DFT results

monoclinic Al₂TaC₂ (space group C2/c) was studied in HSE06, where its theoretical electronic band gap equals 0.0 eV.

rhombohedral Ga₇N₂As₃Sb₂ (space group R3m) (at 2 GPa) was studied in PET-OMAD-S (machine-learned potential), where its mean atomic volume equals 20 A^3/atom.

Within PET-OMat-S (machine-learned potential), tetragonal MgPbBi₂ (space group P4/mmm) is found to have a lowest q = 0 optical phonon frequency ν_opt (minus sign if imaginary) of 19.89 cm^-1.

orthorhombic TiTaCr₂N₄ (space group Pmm2) (at 4.5 GPa) was studied in PBEsol, where its net spin moment equals 0.4 μ_B/atom.

Cu2SnSiP4 (space group Aem2) was studied in LDA, where its electronic density of states near the Fermi level (within about 0.4 eV) equals 0.395 states/eV per atom.

Within LDA (VWN), NiAu4 (space group Immm) (on the lattice of PdAu4) is found to have a theoretical electronic band gap of 0.0 eV.

CdGeP₂ chalcopyrite (+1.5% biaxial strain in the (001) plane) was studied in HSE06, where its strain perpendicular to the (001) plane equals -1.739 %.

Within rVV10, triclinic C₇H₆ClNO₂ (space group P-1) (at 1.5 GPa) is found to have a mean atomic volume of 9 A^3/atom. In the lab, C7H6ClNO2 (P-1) at ambient pressure shows a volume of 10.99 Å³/atom (293 K, diffraction).

monoclinic Cr₂Fe₅Pd₃ (space group P2/m) (+2.25% shear strain between [001] and [010]) was studied in r2SCAN (remark: doubtful: the cells may be in different spin or electronic states, so their differences needn't come from the stated change), where its electronic density of states near the Fermi level (within about 0.2 eV) equals 0.798 states/eV per atom, its spin polarization near the Fermi level equals -1.38 %, its highest spin moment of any atom equals 3.193 Bohr magnetons and its elastic strain energy equals 140.9 meV atom⁻¹.

tetragonal ZrNH (space group P4₂22) was studied in RPA@r²SCAN, where its E_form equals -0.9 eV/atom.

orthorhombic SrMn₂N₃ (space group Cmcm) (-1.5% biaxial strain in the (010) plane) was studied in r2SCAN, where its electronic density of states near the Fermi level (within about 0.4 eV) equals 0.589 states/eV per atom, its elastic strain energy equals 3.288 meV atom⁻¹ and its mean in-plane stress σ∥ (positive = tensile) equals -0.850 GPa.

Within PET-OMAD-S (machine-learned potential), HgZnSeTe (space group Pmn21) is found to have a lowest q = 0 optical phonon frequency ν_opt (minus sign if imaginary) of 15.35 cm^-1.

Within HSE12s, trigonal Hg₃Zn₃SSe₅ (space group P3m1) (+3.6% biaxial strain in the (0001) plane) is found to have a theoretical electronic band gap of 0.8 eV.

Within MACE-MPA-0 (machine-learned potential), tetragonal Hf₃VNi₄ (space group P4/mmm) is found to have a C44 of 47.75 GPa, a VRH Poisson's ratio of 0.377, a polycrystalline P-wave velocity of 4.135 km/s, a transverse acoustic velocity vT in polycrystalline form of 1.838 km/s and an elastic Debye temperature θD of 249.6 K.

Within rVV10, C5H5ClIAs (space group P21/m) (at 1 GPa) is found to have a mean atomic volume of 15 A^3/atom.

Within PET-OMat-S (machine-learned potential), tetragonal La₂Li₃AlPb₄ (space group P-4m2) is found to have a G_Hill of 23.96 GPa, an E_Hill of 60.62 GPa, a C11 of 72.19 GPa, a C12 of 32.18 GPa, a C13 of 28.47 GPa and a C33 of 65.46 GPa.